1. WRu3O8 in P2/m, +3% biaxial strain in the (001) plane: PBEsol atomic volume 10.6 A^3/atom
2. InGaP2 in P3m1, P3m1 order with 38% unlike pairs: GFN1-xTB (tight binding) atomic volume 24.1 A^3/atom
3. Bi2O2Te in R3m, at 6 GPa: rev-vdW-DF2 atomic volume 19.5 A^3/atom
4. Hf2Zr3C5 in R-3m, -1% uniaxial strain along [1-100]: PBEsol atomic volume 12.5 A^3/atom
5. InI in Cmcm, +1.6% uniaxial strain along [010]: PBEsol atomic volume 35.0 A^3/atom; vs experiment: unstrained InI (Cmcm): volume 37.35 Å³/atom (diffraction)
6. CoNi2Ge6 in I4/mmm: LDA atomic volume 14.5 A^3/atom
7. MgY2NiLi in Cmmm: optB86b-vdW atomic volume 22.8 A^3/atom
8. PbSnO3 in P4mm, at 4 GPa: PBEsol atomic volume 13.3 A^3/atom; vs experiment: PbSnO3 (Fd-3m) at ambient pressure: volume 15.39 Å³/atom (diffraction)
9. FePdAgIn in F-43m: CHGNet 0.3.0 (machine-learned potential) atomic volume 16.8 A^3/atom
10. W4GeSi7 in Pm, -1.6% biaxial strain in the (001) plane: MACE-MPA-0 (machine-learned potential) atomic volume 13.4 A^3/atom
11. Na2SrGeS4 in I-42m, +1.5% uniaxial strain along [001]: PBEsol atomic volume 23.8 A^3/atom; vs experiment: unstrained Na2SrGeS4 (R3c): volume 23.15 Å³/atom (296 K, diffraction)
12. NaSrTa2O6 in Cmmm: MACE-MPA-0 (machine-learned potential) atomic volume 13.0 A^3/atom
13. Sc2O3 in R-3c: MS2 atomic volume 11.8 A^3/atom; vs experiment: Sc2O3 (Ia-3): volume 11.80 Å³/atom (diffraction)
14. Ho2FeGa8 in P4/mmm: PBE atomic volume 18.2 A^3/atom
15. Sn6Pb2SSe5Te2 in Pm: r²SCAN atomic volume 29.6 A^3/atom
16. Si2GeSn in P3m1, +1.6% uniaxial strain along [11-20]: PBEsol atomic volume 24.2 A^3/atom